Computed values

compound  space group  system  theory  result  experiment
BaOs2P2  I4/mmm  -  DFT-PBE  total magnetic moment per atom 0.00 μB per atom  -
K₅AlSe₄  P4̄2m  -  hybrid DFT (HSE06)  total magnetic moment per atom 0.00 μB per atom  -
Li₂CrCl₄  Cmmm  -  r²SCAN+U  E_form -1.74 eV per atom  -
CsInSnCl₆  P2₁/c  -  HSEsol  E_form -1.43 eV per atom  -
NaV7O8  Fm-3m  -  DFT (r2SCAN)  calculated E_gap 0.00 eV  -
LiNbO3-type magnesium metatitanate  -  -  r²SCANh  atomic volume 10.1 A^3/atom  MgTiO3 (R-3): volume = 10.26 Å³/atom (diffraction)
SrSnF₆  R3̄  -  DFT (r2SCAN)  atomic volume 19.8 A^3/atom  -
CaGe  Cmcm  -  DFT (r2SCAN)  ρ_calc 3.80 g/cm3; energy relative to competing phases -55 meV atom⁻¹; E_coh 3.74 eV per atom; total DOS at the Fermi energy 0.34 per eV per atom  -
NaAgBr₃  P2₁/c  -  DFT (r2SCAN)  E_form -0.90 eV per atom  -
Ni₂Al  P3̄m1  -  derived from the RPA on formation and cohesion (on PBEsol's orbitals)  RPA heat of formation per unit mass 0.842 kJ/g  -
Na₂Be₄SiAs₂  I4/mmm  -  HSEsol  calculated E_gap 0.25 eV  -
Mn₃Co₂Si₃  P6₃/mcm  -  DFT (r2SCAN)  E_form -0.38 eV per atom  -
ZnPt₂RhO₆  Cmmm  -  DFT (r2SCAN)  atomic volume 11.1 A^3/atom  -
NaTlF₄  P3  -  DFT (r2SCAN)  atomic volume 11.9 A^3/atom  -
Na₂ZnSn₅  C2  -  DFT (r2SCAN)  ρ_calc 5.15 g/cm3; E_coh 2.65 eV per atom; total DOS at the Fermi energy 0.00 per eV per atom  -
NdPtIn  Pnma  -  DFT-PBE  E_form -0.93 eV per atom  -
CuFe₃O₆  R3  transition: Curie  r²SCAN linear response  MFA Curie temperature from linear-response Jij 1235 K; θCW (linear response) -1014 K; spin-wave bandwidth (linear response) 356 meV; linear-response spin-wave stiffness constant 1767 meV Å²  -
LiBaCa₉Al  I4̄m2  -  DFT (r2SCAN)  atomic volume 39.6 A^3/atom  -
Na₃Y₃C₂Cl₄  P3̄m1  -  DFT (r2SCAN)  ρ_calc 3.49 g/cm3; energy relative to competing phases -11 meV atom⁻¹; E_coh 4.58 eV per atom  -
KCo₂O₄  P2₁/m  -  r²SCAN+rVV10  atomic volume 12.0 A^3/atom  -
CaZn₂P₂  P3̄m1  -  HSE06 with spin-orbit coupling  minimum direct gap minus fundamental gap from HSE06 with spin-orbit coupling 0.41 eV; SOC-induced band gap narrowing (HSE06) 0.02 eV  -
Ba2ZnF6  Fm-3m  -  hybrid DFT (HSE06)  calculated direct band gap 7.49 eV; ρ_calc 5.49 g/cm3; energy relative to competing phases 95 meV atom⁻¹  -
PdTeBr₆  C2/c  -  hybrid DFT (HSE06)  calculated direct band gap 2.09 eV  -
NaNbSe₂  P6̄m2  -  DFT (r2SCAN)  ρ_calc 5.52 g/cm3; energy relative to competing phases 30 meV atom⁻¹; E_coh 4.31 eV per atom  -
Li₄CoFe₃O₈  R3̄m  -  DFT (r2SCAN)  ρ_calc 4.54 g/cm3; E_coh 4.81 eV per atom  -
NiCrO4  Cmcm  -  DFT (r2SCAN)  atomic volume 11.3 A^3/atom  volume = 11.51 Å³/atom (diffraction)
LiCa₂Ge₂  P4/mbm  -  DFT (r2SCAN)  E_form -0.60 eV per atom  -
TaNbNi₂Si₂  Pmn2₁  -  DFT-PBE  total magnetic moment per atom 0.00 μB per atom  -
cesium hexabromoniobate(V) (CsNbBr₆)  F4̄3m  -  r²SCAN+rVV10  atomic volume 36.9 A^3/atom  -
AgZnF₃  P4/mmm  -  r²SCAN+U  ρ_calc 6.23 g/cm3  -
nickel pyrovanadate (Ni₂V₂O₇)  P3̄1m  -  r²SCAN+rVV10  atomic volume 13.3 A^3/atom  Ni2V2O7 (P21/c): volume = 11.33 Å³/atom (diffraction)
SrGeP₂  I4̄2d  -  hybrid DFT (HSE06)  calculated direct band gap 1.88 eV  -